DFT results

Ga<sub>3</sub>Hf<sub>5</sub> in P6<sub>3</sub>/mcm, neutral Ga<sub>i</sub>, 32-atom cell by PBEsol (remark: doubtful: the average over energy may be far from the value at the Fermi level itself, and can even change the other way) => DOS near E<sub>F</sub> (about ±0.4 eV) 0.761 states/eV per atom
PtMg<sub>2</sub>Li (110) in Fm-3m, 11.3 Å film by PBEsol => surface energy 1.10 J/m2
GaSb in P3m1, neutral H interstitial, 36-atom cell by r2SCAN => largest displacement magnitude among host-lattice atoms 1.060 Å
Au<sub>2</sub>Th in P6/mmm, neutral Au<sub>Th</sub>, 36-atom cell, Th-rich by MACE-MPA-0 (machine-learned potential) => formation energy 3.58 eV
Mg<sub>2</sub>Ag<sub>3</sub>LiC<sub>4</sub>O<sub>12</sub> in P1 by SevenNet-l3i5 (machine-learned potential) => bulk modulus K 62 GPa
rhombohedral barium titanium oxide in R3m, neutral Vac<sub>Ba</sub>, under +1.2% of biaxial strain in the (0001) plane, 35-atom cell by r2SCAN => total spin moment per cell 2 μB, largest atomic spin magnetic moment 0.132 μB
ordered In<sub>0.8</sub>Al<sub>0.2</sub>P in R3m by LAK => CBM effective mass 0.15 m_e
ordered Si<sub>0.5</sub>Sn<sub>0.5</sub> in Pmm2 by PET-OMat-S (machine-learned potential) => average volume per atom 27.8 Å^3/atom
HfO2 in P42/nmc, (100) surface, 7.1 Å film by optB88-vdW (remark: doubtful: it includes the strain energy of another functional's geometry) => surface energy 1.46 J/m2
ordered Hf<sub>0.5</sub>Ti<sub>0.5</sub>Si (100) in Pmn2<sub>1</sub>, 7.4 Å film by RPBE (remark: doubtful: it includes the strain energy of another functional's geometry) => surface energy 1.78 J/m2
TaWSi4 in Cmmm by PBEsol => cell length a 4.567 Å, b 7.966 Å, cell length c 4.568 Å, crystallographic density D<sub>x</sub> 9.533 g/cm3, mean nearest-neighbour distance 2.641 Å, shortest interatomic distance 2.640 Å
InGaMgO4 in R3m, (11-20) surface, 8.4 Å film by LDA => IP 6.21 eV
barium ferroniobate (Ba<sub>2</sub>FeNbO<sub>6</sub>) in P4/mmm, neutral Vac<sub>O</sub> (next to 2 Nb), 30-atom cell, from the pure elements by r2SCAN (remark: not the ground state; doubtful: it includes the strain energy of another functional's geometry) => formation energy 5.98 eV
SiS2-type beryllium dibromide by PET-OMAD-S+D3(BJ) (machine-learned potential) => average volume per atom 24.4 Å^3/atom [experiment: volume = 26.77 Å³/atom (diffraction)]
Na2ZnGeO4 in C2/m, (010) surface, 4.5 Å film by SevenNet-l3i5 (machine-learned potential) => surface energy 0.93 J/m2
ZnCdMgS<sub>3</sub> in P3m1, Se<sub>S</sub> (next to 3 Cd and 3 Zn), 1 in 12 by PBEsol => calculated widest gap in the density of states around E<sub>F</sub> 0.538 eV, calculated ε(lowest unoccupied) − ε(highest occupied) 0.538 eV